First-principles data

CsHg4Cl5 (#129) / r²SCAN+rVV10 / E_form: -0.98 eV atom⁻¹
Na2OsNbO6 (#148) / DFT (r2SCAN) / E_form: -2.09 eV atom⁻¹
BaBeO2 (I-42d) / hybrid DFT (HSE06) / E_form: -2.54 eV atom⁻¹
novgorodovaite (Ca2(C2O4)Cl2·2H2O) / r²SCAN+rVV10 / E_form: -1.85 eV atom⁻¹
CoRh2Ir2 (#129) / DFT (r2SCAN) / E_form: 0.02 eV atom⁻¹
anticotunnite Mg2Si / DFT-PBE / E_form: -0.10 eV atom⁻¹ [measured: Mg2Si (cubic, Fm-3m): formation enthalpy -63.59 kJ/mol]
Th3ScSb5 (#193) / r²SCAN+rVV10 / E_form: -1.06 eV atom⁻¹
LaThTe2Cl3 (#129) / r²SCAN+rVV10 / E_form: -2.14 eV atom⁻¹
Lu2Co11Zn6 (#166) / DFT (r2SCAN) / E_form: -0.10 eV atom⁻¹
Mn5H2F8 (#60) / r²SCAN+U / E_form: -2.34 eV atom⁻¹
Mn3FeSe5 (P1) / DFT (r2SCAN) / E_form: -0.66 eV atom⁻¹
Li3NbS4 (#121) / DFT (r2SCAN) / E_form: -1.34 eV atom⁻¹
CsNiF6 (#148) / r²SCAN+U / E_form: -1.77 eV atom⁻¹
CsRbO (P2/m) / r²SCAN+rVV10 / E_form: -1.13 eV atom⁻¹
ThVF6 (#225) / r²SCAN+U / E_form: -3.82 eV atom⁻¹
RbCoMn3O8 (#166) / r²SCAN+rVV10 / E_form: -1.96 eV atom⁻¹
NaLuMo2O8 (#3) / DFT (r2SCAN) / E_form: -2.55 eV atom⁻¹
Ca2PoI2 (#166) / rev-vdW-DF2 / E_form: -1.58 eV atom⁻¹
defect chalcopyrite Hg2GeSe4 / DFT-PBE / E_form: -0.24 eV atom⁻¹
YZnSi (#109) / DFT (r2SCAN) / E_form: -0.71 eV atom⁻¹
TiTaO4 (#109) / r²SCAN+U / E_form: -3.24 eV atom⁻¹
YP3O9 (#9) / r²SCAN0 / E_form: -2.80 eV atom⁻¹
NbRe2B (#63) / DFT (r2SCAN) / E_form: -0.44 eV atom⁻¹
Rb3CuC4 (#166) / hybrid DFT (HSE06) / E_form: 0.30 eV atom⁻¹
LiCaBi (#189) / hybrid DFT (HSE06) / E_form: -0.93 eV atom⁻¹
Rb2SnBr5Cl (#8) / vdW-DF3-opt2 / E_form: -1.31 eV atom⁻¹
thiogallate-type CdAl2Se4 / DFT-PBE / E_form: -0.82 eV atom⁻¹
KAuBr2 (#14) / r²SCAN+rVV10 / E_form: -1.02 eV atom⁻¹
AuI (P42/ncm) / r²SCAN+rVV10 / E_form: -0.03 eV atom⁻¹ [measured: formation enthalpy 0 eV/atom (powder, 298.15 K, evaluated thermochemical table)]
Ba2Sr2Fe4O11 (P4/mmm) / DFT (r2SCAN) / E_form: -2.29 eV atom⁻¹
full-Heusler Rh2MnPb / r²SCAN+rVV10 / E_form: -0.29 eV atom⁻¹
Mg2MnO4 (#65) / r²SCAN+U / E_form: -2.59 eV atom⁻¹